{"compound": "Fe₄Co₂SiGe", "space_group": "P4̄m2, No. 115", "system": "+2.25% shear strain between [001] and [100]", "method": "DFT-r2SCAN", "calculated VBM–CBM gap [eV]": 0.00}
{"compound": "Na2La2SbCl5", "space_group": "I4/mmm", "system": "at 0.5 GPa", "method": "revPBE0", "calculated VBM–CBM gap [eV]": 1.10}
{"compound": "SbN₂F₅", "space_group": "Immm, No. 71", "method": "TASK", "remark": "doubtful", "directional harmonic mean hole mass ⟨1/mh*⟩⁻¹ [m0]": 7.440}
{"compound": "Y3AgCd2", "space_group": "P-3m1", "method": "DFT-HSE06", "D(E) averaged from about 0.2 eV below to about 0.2 eV above EF [states/eV per atom]": 0.615}
{"compound": "YNiCuZn", "space_group": "R3m, No. 160", "system": "-1% uniaxial strain along [11-20]", "method": "DFT-r2SCAN", "D(E) averaged from about 0.2 eV below to about 0.2 eV above EF [states/eV per atom]": 0.542, "average electron speed at the Fermi level [10⁵ m/s]": 5.452, "E(ε) − E(0) [meV/atom]": 0.615, "uniaxial stress (+ tensile, − compressive) [GPa]": -1.227}
{"compound": "Cu4Zr2Te5S", "space_group": "Cm", "system": "+3% biaxial strain in the (001) plane", "method": "DFT-HSE06", "longest S–neighbour distance in the first coordination sphere [Å]": 2.576, "perpendicular strain ε⊥ along the (001) normal [%]": -2.093}
{"compound": "AgCu₃In₃", "space_group": "I4mm, No. 107", "method": "MACE-MPA-0 (machine-learned potential)", "heat of formation [eV/atom]": 0.06}
{"compound": "BiRhF₆", "space_group": "R3̄, No. 148", "method": "MS-PBEl", "volume [Å^3/atom]": 16.5}
{"compound": "CAl₄Cl₆O", "space_group": "R3m, No. 160", "system": "at 0.5 GPa", "method": "PET-MAD-S 1.6+D3(BJ) (machine-learned potential)", "volume [Å^3/atom]": 24.9}
{"compound": "Sc₆ZrTa", "space_group": "Pmm2, No. 25", "method": "MACE-MPA-0 (machine-learned potential)", "volume [Å^3/atom]": 22.5}
{"compound": "TeAs₂", "space_group": "P3̄m1, No. 164", "system": "+0.75% uniaxial strain along [1-100]", "method": "rev-vdW-DF2", "calculated VBM–CBM gap [eV]": 0.00}
{"compound": "Ni3Ag2In", "space_group": "C2", "method": "DFT-PBEsol", "D(E) averaged from about 0.2 eV below to about 0.2 eV above EF [states/eV per atom]": 0.799}
{"compound": "In₈AlGaP₆As₄", "space_group": "C2, No. 5", "method": "PET-OMAD-S (machine-learned potential)", "heat of formation [eV/atom]": -0.23}
{"compound": "In₃AlN₃As", "space_group": "P3m1, No. 156", "method": "DFT-HSE06", "calculated VBM–CBM gap [eV]": 0.00}
{"compound": "Ca₂NiCd₃Ga₄", "space_group": "P4̄m2, No. 115", "method": "MACE-MPA-0 (machine-learned potential)", "bulk modulus [GPa]": 46}
{"compound": "VTe2", "space_group": "P-6m2", "system": "no spin", "experiment": "VTe2 (C2/m): volume = 24.47 Å³/atom (diffraction)", "method": "rev-vdW-DF2", "volume [Å^3/atom]": 25.5}